| Formula | Space group | System | experiment | Theory | Remark | Result |
|---|---|---|---|---|---|---|
| VBiSe₄ | P-6m2 | - | - | DFT-LDA | doubtful: the cell isn't fully relaxed | formation energy per atom -0.20 eV per atom |
| Sb₂STe₂ | R3m | (0001) biaxial strain, ε = +0.5% | - | PET-MAD-S 1.6+D3(BJ) (machine-learned potential) | without LO-TO splitting | highest-frequency Γ mode without LO–TO splitting 232 cm-1 |
| VWP₂Cl₂ | P-6m2 | - | - | GGA-PBEsol | doubtful: it includes the strain energy of another functional's geometry | formation energy per atom -0.09 eV per atom |
| 3R-molybdenum diselenide | R3m | (0001) biaxial strain, ε = -2% | MoSe2 (R3m): optical gap 1.54 eV (nanostructure, 1 layer, photoluminescence) | GLLB-SC | - | calculated E_gap 1.27 eV |
| Ti₃WO₈ | C2/m | - | - | r²SCAN | - | largest atomic spin magnetic moment 0.917 μB |
| Ca5V5O14 | P1 | - | - | PBE+U | - | atomic volume 12.9 Å^3/atom |
| ZrHf₅N₆ | P-62m | +0.75% strain applied along the [0001] axis | - | GGA-PBE | - | density of electronic states g(E) within roughly 0.4 eV on either side of the Fermi level 0.273 states/eV per atom; strain energy 1.042 meV atom⁻¹; tension-positive uniaxial stress 3.590 GPa |
| AlBaSiH | P3m1 | under biaxial strain of +3% in the (10-10) plane, other dimensions fixed | - | GGA-PBEsol | without LO-TO splitting | highest-frequency Γ mode without LO–TO splitting 1209 cm-1 |
| hafnium silicate | P2 | - | HfSiO4 (I41/amd): formation enthalpy -2050 kJ/mol (powder, 298 K, drop solution calorimetry) | SevenNet-l3i5 (machine-learned potential) | - | formation energy per atom -3.04 eV per atom |
| WS2 | Pa-3 | - | WS2 (P63/mmc): Young's modulus 302.4 GPa (monolayer) | DFT-LDA | - | density of electronic states g(E) within roughly 0.4 eV on either side of the Fermi level 1.025 states/eV per atom; Voigt–Reuss–Hill shear modulus 61.19 GPa; Hill Young's modulus EH 164.4 GPa; Voigt-Reuss-Hill Poisson ratio ν_VRH 0.344; longitudinal sound velocity vl (polycrystalline) 5.541 km/s; shear sound speed (polycrystalline) 2.704 km/s |
| Al₂YLaO₆ | P4/mmm | - | - | GGA-PBE | doubtful | directionally averaged hole effective mass (harmonic mean) 0.862 mₑ |
| Al₄PSbAs₂ | I-4 | (001) biaxial strain, ε = +1.6% | - | GLLB-SC | - | calculated E_gap 1.90 eV |
| SnSeTe | P3m1 | in the unit cell of PtSeTe | - | DFT-LDA | - | density of electronic states g(E) within roughly 0.2 eV on either side of the Fermi level 0.366 states/eV per atom |
| Al₂LuScS₆ | P2₁/c | - | - | SCAN | - | directionally averaged hole effective mass (harmonic mean) 0.671 mₑ |
| Hf₂Si₃C₃Sn₂ | R3m | - | - | rVV10 | doubtful: it includes the strain energy of another functional's geometry | formation energy per atom 0.33 eV per atom |
| ZnAu₃ | Pm-3m | - | ZnAu3 (Cmce): volume 16.26 Å³/atom (diffraction) | PET-OMat-S (machine-learned potential) | - | atomic volume 17.2 Å^3/atom |
| Hg₂Cd₂S₃Se | Cm | - | - | GGA-PBEsol | - | average distance from the Hg site to its 4 nearest neighbors 2.580 Å |
| cubic perovskite TlGeI₃ | - | - | - | PET-OMat-S (machine-learned potential) | - | formation energy per atom -0.51 eV per atom |
| NbTaSb₂O₁₀ | Pm | - | - | PBE0@PBE | - | calculated smallest direct gap 4.544 eV |
| Ti₂PbBaO₆ | I4mm | - | - | PBE0 | - | calculated E_gap 4.46 eV |
| NiCuSeTe | R3m | - | - | PET-OMat-S (machine-learned potential) | - | Voigt–Reuss–Hill shear modulus 28.83 GPa; Hill Young's modulus EH 77.71 GPa; c11 123.6 GPa; c12 63.29 GPa; c13 70.49 GPa; c33 110.2 GPa |
| ScAuF₄ | R-3m | - | - | GGA-PBEsol | - | calculated E_gap 0.42 eV |
| silver orthoborate | R-3c | - | - | HSEsol | - | calculated smallest direct gap 2.176 eV |
| AlB₃N₂P₂ | Imm2 | - | - | PET-OMat-S+D3(BJ) (machine-learned potential) | - | Voigt–Reuss–Hill shear modulus 31.07 GPa; Hill Young's modulus EH 78.78 GPa; Voigt-Reuss-Hill Poisson ratio ν_VRH 0.268 |